| Formula | Symmetry | Case | Functional | Remark | Result | experiment |
|---|---|---|---|---|---|---|
| SrCaMgSe₃ (strontium calcium magnesium selenide) | C2/c | - | PBEsol+D3(BJ) | - | ΔHf -1.90 eV per atom | - |
| Ti-Pd compound TiPd₄ | I4/m | using the TiCu₄ cell parameters | r²SCAN | - | density of states within about 0.2 eV of the Fermi energy 0.816 states/eV per atom; unscreened plasma energy averaged over polarisation directions 3.135 eV; unscreened plasma energy in the basal plane 3.105 eV; intraband plasma frequency ωp (E ∥ c) 3.195 eV; orientationally averaged ρλ figure of merit 13.04 10⁻¹⁶ Ω m²; ρλ perpendicular to the c-axis 14.17 10⁻¹⁶ Ω m² | - |
| NaSc₂BiO₆ (sodium scandium bismuth oxide) | R3 | external pressure of 4 GPa | PBEsol | - | cell volume per atom 12.3 Å^3/atom | - |
| Nb3Al5As | C2 | - | r²SCAN | - | lowest optical-branch frequency at the BZ center (negative for an imaginary mode) 89.89 cm^-1 | - |
| Ti₂Rh₄SiGe | Cmmm | - | HISS | - | density of states within about 0.4 eV of the Fermi energy 0.131 states/eV per atom; isotropic shear modulus μ (Hill approximation) 103.5 GPa; isotropic Young's modulus in the Voigt–Reuss–Hill (VRH) scheme 273.4 GPa; max. Γ phonon freq. (computed cell) 378.6 cm^-1; ν_VRH 0.320; polycrystalline longitudinal sound velocity 6.478 km/s | - |
| MgCd₂ZnSe₄ (magnesium cadmium zinc selenide) | Pmm2 | - | PBEsol | - | hole effective mass mh* harmonically averaged over directions 0.247 m_e; isotropic shear modulus μ (Hill approximation) 17.57 GPa; isotropic Young's modulus in the Voigt–Reuss–Hill (VRH) scheme 47.49 GPa; ν_VRH 0.352; polycrystalline longitudinal sound velocity 3.913 km/s | - |
| Na₂O (sodium oxide) | P4₂/mnm | - | r2SCAN+rVV10 | - | cell volume per atom 16.2 Å^3/atom | Na2O (Fm-3m): volume = 14.25 Å³/atom (diffraction) |
| Sr₄Ag₂N (strontium silver nitride) | I4/mmm | - | r²SCAN | - | electrical resistivity at 300 K 31.4 μΩ·cm | - |
| V-Pd-In compound VPd₆In | P4/mmm | - | PBEsol | - | second-order elastic constant C13 153.4 GPa; second-order elastic constant C33 266.6 GPa; second-order elastic constant C44 98.36 GPa; highest spin moment of any atom 0.188 μ_B; ν_VRH 0.316; polycrystalline longitudinal sound velocity 5.176 km/s | - |
| WSTe | P6̄m2 | - | HISS | doubtful | calculated energy gap 0.17 eV | - |
| Al₂BPAs₂ | P3m1 | +1% (0001) biaxial strain, out-of-plane dimension fixed | HSE06 | - | calculated energy gap 1.06 eV | - |
| Mo₄ZnGeC₂ | P6̄m2 | - | rSCAN | - | density of states within about 0.2 eV of the Fermi energy 0.463 states/eV per atom | - |